ferroelectric H2KO4P by DFT-r2SCAN → average volume per atom 12.1 Å³/atom [lab value: volume 11.85 Å³/atom (diffraction)]
WOBr3 (C2/m) by r2SCAN+rVV10 (remark: without LO-TO splitting) → ω_max(Γ) 470 cm-1
alpha-Na3PO4 (P-421c) by DFT-r2SCAN → maximum longitudinal piezoelectric constant e_33 0.33 C/m2, piezoelectric charge coefficient d_33 along the direction of its maximum 5.7 pC/N, maximum piezoelectric voltage constant g_33 89.0 mV m/N, largest shear piezoelectric strain constant 20.0 pC/N, piezoelectric d coefficient for hydrostatic loading 0.0 pC/N, largest squared coupling factor of the longitudinal thickness mode 1.9 %
Li2CuTaO4 (P2/c) by DFT-r2SCAN → magnetization M 0.00 Bohr magnetons per atom
Lu2O2S (P-3m1) by DFT-r2SCAN → crystal density 8.95 g cm⁻³, energy above the lowest-energy combination of other phases -96 meV per atom, cohesive energy 6.92 eV atom⁻¹ [lab value: density 9.02 g/cm³ (hexagonal)]
stannite-type Cu2MnS4Sn by r2SCAN+rVV10 → highest hole effective mass in any crystal direction 1.41 m_0, vertical energy spacing from the valence band edge to the next band below 0.07 eV, smallest splitting between the lowest and next conduction bands near the conduction band minimum 1.15 eV, smallest energy separation to the next band among states near the valence band maximum 0.01 eV
Ir2Si2Th (I4/mmm) by DFT-r2SCAN → phonon-limited electrical resistivity at 300 K in the lowest-resistivity direction 11.51 uOhm cm, ρ_max/ρ_min over crystal directions 2.54, r2SCAN electron-phonon resistivity at 77 K in the Ziman approximation 2.81 uOhm cm, phonon-limited (1/ρ)(dρ/dT) at T = 300 K from r2SCAN 0.383 % per K, r2SCAN Drude scattering time τ at 300 K 16.7 fs, unscreened plasma frequency ω_p from the r²SCAN functional 3.89 eV
AsF2Mn2SbSr2 (P4mm) by DFT-r2SCAN → m*_DOS,e 3.29 m_0, effective electron mass m_n* in the direction of lowest mass 2.31 m_0, largest principal value of the conduction-band effective mass tensor 13.71 m_0, energy of the next band above the CBM at the same k-point, relative to the CBM 0.04 eV, hole DOS mass 2.39 m_0, m_h* along the lightest direction 0.33 m_0
LiIr (P-6m2) by DFT-PBEsol → crystal density 12.59 g cm⁻³, density of states at the Fermi level 0.55 per eV per atom
NbO5V (P4) by DFT-r2SCAN (remark: without LO-TO splitting) → ω_max(Γ) 980 cm-1
CsCuO2 (Cmcm) by strained cells' stresses (r2SCAN) → P-wave modulus (AMSET input) 52 GPa
Au3InO6Sc2 (P6_3/mcm) by r2SCAN+rVV10 with independent particles and HSE06's gap, where absorption reaches 1 per μm (remark: 0.60 eV above the gap) → optical absorption edge taken at α = 1 μm⁻¹ 3.24 eV